DFT results

| Crystal | Space group | System | Theory | Remark | Result | experiment |
|---|---|---|---|---|---|---|
| RuFe | Cmmm | - | DFT-LDA | - | electronic density of states near the Fermi level (within about 0.2 eV) 1.376 states/eV per atom; average Fermi velocity 3.779 10⁵ m/s; spin polarisation in the vicinity of the Fermi level -10.42 %; largest on-site spin moment 2.274 Bohr magnetons | - |
| TiNbCo$_6$ | P4/mmm, No. 123 | uniaxial [001] strain of +2%, laterally clamped | GGA-PBEsol | doubtful | strain-induced change in total energy 4.455 meV atom⁻¹ | - |
| Pb$_2$ZrTiO$_6$ (lead zirconate titanate 50/50) | Pmm2, No. 25 | - | GGA-PBE | - | average volume per atom 14.4 A^3/atom | - |
| Mg$_2$SnGeO$_6$ | R3, No. 146 | P = 4 GPa | GGA-PBEsol | - | a-axis length 5.098 angstrom; c lattice constant 13.71 angstrom; ρ$_{calc}$ 5.423 g/cm^3; average nearest-neighbor distance 1.944 angstrom | - |
| K2Na2OI2 | I4/mmm | +5.4% shear strain between [100] and [001] | SevenNet-l3i5 (machine-learned potential) | - | strain-induced change in total energy 1.698 meV atom⁻¹; stress in shear 0.326 GPa | - |
| NaNiSe$_2$ | C2/c, No. 15 | ε$_{biax}$ = -1% in the (001) plane | GGA-PBE | - | average volume per atom 22.2 A^3/atom | - |
| H$_3$Cu$_2$O$_3$Cl | R$\bar{3}$m, No. 166 | - | r²SCAN | - | average volume per atom 10.5 A^3/atom | volume = 10.50 Å³/atom (diffraction) |
| AgCuCl$_2$ | P3m1, No. 156 | P = 6 GPa | PBE+D4 | - | softest optical mode frequency at q = 0 (negative if unstable) 45.02 cm⁻¹ | - |
| Pd2GeSi | Pmc21 | - | GGA-PBEsol | - | heat of formation -0.55 eV per atom | - |
| In$_2$PBr | - | isolated sheet | HSE06@PBE | - | EA 5.20 eV | - |
| Cd$_2$Zn$_2$STe$_3$ | Cm, No. 8 | - | PBE+D3 | - | harmonic mean of the directional hole effective masses 0.152 mₑ | - |
| ordered Ti$_{0.5}$Hf$_{0.5}$O$_2$ | F$\bar{4}$3m, No. 216 | ε$_{biax}$ = +0.5% in the (001) plane | DFT-LDA | - | calculated smallest valence-to-conduction band gap at the same k-point 4.045 eV | - |
| HfZr$_2$Nb$_2$N$_5$ | I4mm, No. 107 | P = 10 GPa | BLYP | - | electronic density of states near the Fermi level (within about 0.2 eV) 0.371 states/eV per atom | - |
| LiBiO$_3$ (lithium bismuthate) | R$\bar{3}$, No. 148 | - | GGA-PBE | - | ρ$_{calc}$ 6.717 g/cm^3; average nearest-neighbor distance 2.116 angstrom; a-axis length 5.533 angstrom; c lattice constant 14.76 angstrom; ⟨d⟩ from the Li site to its 6 NNs 2.295 angstrom | - |
| ScNbO$_4$ (scandium orthoniobate) | Cmmm, No. 65 | - | r²SCAN | - | CBM effective mass 0.89 mₑ | - |
| InGaAlSb$_3$ | Imm2, No. 44 | +0.5% axial strain in the [001] direction | PET-MAD-S 1.6 (machine-learned potential) | - | strain-induced change in total energy 0.102 meV atom⁻¹; applied uniaxial stress (σ > 0 for tension) 0.214 GPa | - |
| YScGa4N6 | Cm | - | GW (G0W0@PBE) | - | calculated smallest valence-to-conduction band gap at the same k-point 3.680 eV | - |
| HfSnS2Se2 | P3m1 | -1.5% biaxial strain in the (0001) plane | PBE+D3(BJ) | - | average volume per atom 23.2 A^3/atom | - |
| zinc-blende tungsten mononitride | - | - | vdW-DF-cx | doubtful | average Fermi velocity 4.638 10⁵ m/s | - |
| SnGeSi4O12 | C2 | -1.6% biaxial strain in the (001) plane | GGA-PBEsol | - | CBM effective mass 0.73 mₑ | - |
| TiPtCuAl$_3$ | Amm2, No. 38 | - | GGA-PBEsol | - | average volume per atom 14.4 A^3/atom | - |
| SnCdS$_2$ | P4mm, No. 99 | P = 1.5 GPa | GGA-PBEsol | doubtful | electronic density of states near the Fermi level (within about 0.2 eV) 0.218 states/eV per atom | - |
| GaAl$_2$N$_3$ | P3m1, No. 156 | +2% axial strain in the [0001] direction | GGA-PBEsol | - | strain-induced change in total energy 5.179 meV atom⁻¹; applied uniaxial stress (σ > 0 for tension) 7.801 GPa | - |
| B$_2$S$_2$Te | I4$_1$md, No. 109 | P = 4.5 GPa | GGA-PBEsol | - | average volume per atom 15.5 A^3/atom | - |
| anti-Ruddlesden-Popper Ca$_4$P$_2$O | - | - | r²SCAN+rVV10 | - | c$_{33}$ 134.9 GPa; c$_{44}$ 44.25 GPa; polycrystalline Poisson's ratio ν (Hill average) 0.208; longitudinal acoustic velocity (polycrystalline average) 7.143 km s⁻¹; transverse acoustic velocity v$_T$ in polycrystalline form 4.337 km s⁻¹; θ$_D$ from elastic constants 513.8 K | - |
| Sr$_3$VRhO$_6$ | R$\bar{3}$c, No. 167 | - | PBE+U | - | a-axis length 9.730 angstrom; c lattice constant 11.02 angstrom | - |
| YLuSi$_2$O$_7$ | C2, No. 5 | +0.75% axial strain in the [010] direction | GGA-PBE | - | average volume per atom 13.1 A^3/atom | - |
| PbMgS2 | P3m1 | - | rev-vdW-DF2 | - | ρ$_{calc}$ 4.360 g/cm^3; average nearest-neighbor distance 2.549 angstrom; a-axis length 4.091 angstrom; c lattice constant 7.769 angstrom; ⟨d⟩ from the Mg site to its 4 NNs 2.474 angstrom | - |
| Ag$_5$AuSn$_2$ | Amm2, No. 38 | - | PET-OMat-S (machine-learned potential) | - | heat of formation -0.04 eV per atom | - |
| Ba$_2$CaWS$_6$ | I4/m, No. 87 | ε$_{biax}$ = +3% in the (100) plane | GGA-PBEsol | - | c lattice constant 10.56 angstrom; ρ$_{calc}$ 4.578 g/cm^3; average nearest-neighbor distance 2.568 angstrom; shortest bond length from Ba to its first coordination sphere 3.152 angstrom; first-shell Ba bond distance (max.) 3.553 angstrom; strain component in the direction normal to (100) -2.898 % | - |
| Sn (elemental tin) | R$\bar{3}$, No. 148 | - | GGA-PBE | - | electronic density of states near the Fermi level (within about 0.2 eV) 0.189 states/eV per atom | - |
| B1 lanthanum monotelluride | - | - | WC+SOC | - | electronic density of states near the Fermi level (within about 0.2 eV) 0.692 states/eV per atom; average Fermi velocity 6.296 10⁵ m/s | - |